Calculations on orthorhombic GaKH₂ [Cmcm] with HSE06 yield a calculated least direct gap of 1.80 eV. With r2SCAN, we obtain for TlTaS3 [Pna21] an energy of formation of -0.93 eV per atom. With r2SCAN+rVV10, we obtain for orthorhombic CaBaGe [Pnma] a bulk modulus of 34 GPa. Calculations on orthorhombic SnCa₂ with r2SCAN yield a net moment of 0.00 μB per atom. Measurements on AlNa3F6 (P21/c) find a shear modulus of 27 GPa (polycrystal, 99.5% dense, resonance frequency and static compression) and a Young's modulus of 68 GPa (polycrystal, 99.5% dense, resonance frequency and static compression). Calculations on cryolite (AlNa₃F₆) with PBE yield a shear modulus of 27 GPa and a Young's modulus of 68 GPa. With r2SCAN+U, we obtain for orthorhombic FeBi₂O₂F₄ [Cmce] a largest atomic moment of 3.40 μB, a magnetisation of 0.00 T and a lead of parallel spins over the best other order of -25 meV per magnetic atom. When AgNaO (I4/mmm) is measured, the volume is 17.43 Å³/atom (diffraction). With r2SCAN, we obtain for tetragonal AgNaO [I4/mmm] a volume of 17.0 Å³ per atom. Calculations on orthorhombic LaNaK₂P₂ [Ibam] with HSE06 yield a calculated least direct gap of 1.87 eV.